Computed values

Crystal; Space group; observed; Theory; Result
Pd-Au-Bi compound PdAu2Bi3; P63/mcm; -; r²SCAN; "G 18 GPa; Young's modulus of elasticity 50 GPa"
barium copper thorium selenide (BaCu2ThSe4); Cm; -; r²SCAN; electronic dielectric permittivity ε_el (r2SCAN meta-GGA) 6.69
silver strontium bismuth telluride (AgSrBiTe3); Cmcm; -; r²SCAN+rVV10; ΔE_f -0.78 eV per atom
BZT (Ba3ZnTa2O9); -; -; r²SCANh; ΔE_f -3.12 eV per atom
Hf-Re-Ir compound Hf2Re3Ir; P63/mmc; -; r²SCAN; ΔE_f -0.56 eV per atom
Cu(AsF6)F; Imma; -; GGA-PBE; calculated lowest direct bandgap 0.46 eV
Cu5Rh3O8; R-3m; -; r²SCAN; atomic volume 11.5 Å³ per atom
manganese vanadium chloride (MnVCl5); C2/m; -; r²SCANh; atomic volume 24.6 Å³ per atom
cesium molybdenum iodide (Cs3Mo2I9); P-3m1; Cs3Mo2I9 (P63/mmc): volume = 40.18 Å³/atom (diffraction); r²SCAN+rVV10; atomic volume 40.4 Å³ per atom
Ta-Re-Ru compound Ta4ReRu3; Im-3m; -; GGA-PBE; "density ρ 15.66 g cm⁻³; decomposition energy ΔE_d (compound minus competing phases) 17 meV/atom; cohesive energy 7.90 eV per atom; electronic DOS g(E_F) 1.17 per eV per atom"
Si2O3ClF; Pmn21; -; r²SCAN+rVV10; vacuum level offset ΔE_vac between the two sides of an isolated layer 0.00 eV
K2Na2O(O2); Immm; -; r²SCAN+rVV10; atomic volume 17.4 Å³ per atom
LiCaBO3; P63/m; -; r²SCAN; "density ρ 2.58 g cm⁻³; decomposition energy ΔE_d (compound minus competing phases) 33 meV/atom; cohesive energy 5.90 eV per atom"
Ho2Th2SiSe3; P4/mmm; -; r²SCAN; atomic volume 25.2 Å³ per atom
barium magnesium manganese nitride (BaMgMnN2); P4/nmm; -; r²SCAN; "density ρ 5.36 g cm⁻³; decomposition energy ΔE_d (compound minus competing phases) 84 meV/atom; cohesive energy 4.02 eV per atom"
lithium iron fluoride (LiFe2F6); C2; -; r²SCAN+U; "max. atomic moment 4.07 μ_B; magnetization 0.12 T; lowest energy among non-FM spin configurations, referenced to FM -46 meV per magnetic atom"